Computed values

According to SevenNet-l3i5 (machine-learned potential), Zr at the Cd position (ZrCd) in CdCu2SiS4 (Pmn2_1, No. 31) (site fraction 1/4) has an energy of substitution of -1.16 eV.
According to r²SCAN, a neutral Cu-on-Te antisite defect (Cu_Te) in VCu3Se2Te2 (Cmm2, No. 35) (32-atom cell, μ_i = μ_i(pure element)) has a ΔE_f of 3.45 eV.
At the r²SCAN level, LiO (P-6m2, No. 187) shows a volume per atom of 8.1 Å3/atom. Experiment gives LiO (P63/mmc) a volume of 8.37 Å³/atom (diffraction).
At the GGA-PBEsol level, Zn8CS7 (Cm, No. 8) (near configuration) shows a calculated max. energy gap near E_F of 1.874 eV and a calculated E_gap (HOMO-LUMO) of 0.000 eV.
At the HSE03 level, La2AsTe (Pmmn, No. 59) shows a N(E) within ~0.4 eV of E_F of 0.338 states/eV per atom, a Hill shear modulus of 35.05 GPa, a polycrystalline Young's modulus (Hill) of 88.63 GPa, an isotropic Poisson ratio (VRH) of 0.264, a longitudinal acoustic velocity (polycrystalline average) of 4.168 km s⁻¹ and a polycrystalline transverse sound velocity of 2.359 km s⁻¹.
According to GGA-PBEsol, Co2Ni3Al2 (C2/m) has a B_0 of 192 GPa.
At the r²SCAN level, ZnWNb14 (P4/mmm, No. 123) shows a length of lattice vector a of 6.559 Å and a cell length c of 6.572 Å.
According to HSE, Ge at the P position (GeP) (site 4 of 4) in Ga6InP7 (P1, No. 1) (site fraction 1/21) has a calculated max. energy gap near E_F of 2.015 eV and a calculated E_gap (HOMO-LUMO) of 0.000 eV.
At the HSE03 level, a (010) slab of CrWO4 (Cmmm, No. 65) (6.7 Å slab) (remark: not the ground state) shows a calculated bandgap energy of 0.00 eV.
According to rev-vdW-DF2, a (100) slab of Ni3Ge (I4/mmm, No. 139) (3.6 Å slab) (remark: doubtful) has a N(E) within ~0.2 eV of E_F of 1.172 states/eV per atom.
At the HSE level, Bi2FeZr3Sc3 (P-62m, No. 189) shows a ΔE_f of -0.28 eV/atom.
According to SevenNet-l3i5 (machine-learned potential), V2CGe (R3m, No. 160) has a ΔE_f of -0.49 eV/atom.
At the optB86b-vdW level, a neutral Al vacancy in Ta3AlB8 (P6/mmm) (48-atom cell) shows a N(E) within ~0.4 eV of E_F of 0.235 states/eV per atom.
According to HSE12s, GaRhYCa (Amm2, No. 38) has a calculated bandgap energy of 0.00 eV.
According to r²SCAN, Ir at the Ti position (IrTi) in half-Heusler PtTiGe (site fraction 1/8) has an energy of substitution of 4.87 eV.
At the DD-PBE0 level, Ru at the Sr position (RuSr) in tetragonal HfSrO3 (I4/mcm, No. 140) (site fraction 1/6) (remark: doubtful: the run may have ended in a false, metastable or unconverged electronic or spin state) shows a calculated max. energy gap near E_F of 0.917 eV and a calculated E_gap (HOMO-LUMO) of 0.000 eV. As measured, undoped HfSrO3 (cubic perovskite, Pm-3m) has a band gap of 6.1 eV.
At the rev-vdW-DF2 level, a sheet of TiS2 (R3m) (3 layers) (remark: doubtful: the smearing may have much effect on the result) shows an IP of 6.39 eV.
At the PET-OMat-S (machine-learned potential) level, vanadium at the Ti position in IrTi3Zr2 (R-3m, No. 166) (site fraction 1/12) shows an energy of substitution of 0.13 eV.
According to r²SCAN, Bi2Zn2Ba (I4/mmm, No. 139) has a N(E) within ~0.4 eV of E_F of 0.227 states/eV per atom.
According to TM, a neutral Ga interstitial (Ga_i) in Ga3Co2 (P-3m1, No. 164) (30-site supercell, μ_Ga at the Ga-rich limit) (remark: doubtful: it includes the strain energy of another functional's geometry) has a ΔE_f of -0.41 eV.
At the LDA level, FeReP (Pnma, No. 62) shows a N(E) within ~0.4 eV of E_F of 0.564 states/eV per atom.
At the r²SCAN level, Al4Se3STe2 (Cm, No. 8) shows a polycrystalline transverse sound velocity of 2.326 km s⁻¹ and a Θ_D (elastic) of 251.8 K.
At the vdW-DF-cx level, a (010) slab of WNiO4 (P2_1/c, No. 14) (7.0 Å slab) (remark: doubtful: it includes the strain energy of another functional's geometry) shows a γ_surf of 1.19 J/m^2.
At the OFR2 level, Ni at the Si position (NiSi) (next to 6 Hf and 2 Si) in HfSi2 (C2/c, No. 15) (site fraction 1/20) shows a N(E) within ~0.4 eV of E_F of 0.258 states/eV per atom.
According to HSE12s, the (100) surface of Ga4Al2AsSb5 (C2) (12.8 Å film) has a conduction band minimum below the vacuum level of 4.04 eV.
According to r²SCAN, a (001) slab of Ir4LaGe6 (I-42m, No. 121) (13.4 Å slab) has a vacuum work function of 4.87 eV.
According to LDA, Cu2Sb-type AlMnGe (P4/nmm, No. 129) has a N(E) within ~0.4 eV of E_F of 0.625 states/eV per atom, an electron spin polarization in an energy window around E_F of -32.57 % and a largest atomic spin magnetic moment of 1.950 Bohr magnetons. Experiment gives it an ordered moment of 1.7 μB (Cu2Sb type, for Mn, M(I) site).
According to GGA-PBEsol, a neutral Te-on-Se antisite defect (TeSe) (3-fold site) in Ge8SSe2Te5 (Pm, No. 6) (32-atom cell, μ_i = μ_i(pure element)) has a ΔE_f of 0.27 eV.
At the PET-OMat-S+D3(BJ) (machine-learned potential) level, a (11-20) slab of HgMgS2 (R-3m, No. 166) (7.9 Å slab) shows a γ_surf of 0.46 J/m^2.
At the AM05 level, Si at the Ge position (SiGe) in Nb2BGe (P6_3/mmc, No. 194) (site fraction 1/8) shows a N(E) within ~0.4 eV of E_F of 0.452 states/eV per atom.
According to r2SCAN+SOC, a neutral N vacancy defect (VN) (site 1 of 4) in W3Ta3C2N4 (P3m1, No. 156) (48-atom supercell) has a N(E) within ~0.4 eV of E_F of 0.206 states/eV per atom.
According to B3LYP, As substituting for Te (next to 3 Cd and 1 Mg) in Mg3Cd3S4Te2 (P3m1) (1 in 8) has a calculated E_gap (HOMO-LUMO) of 0.000 eV.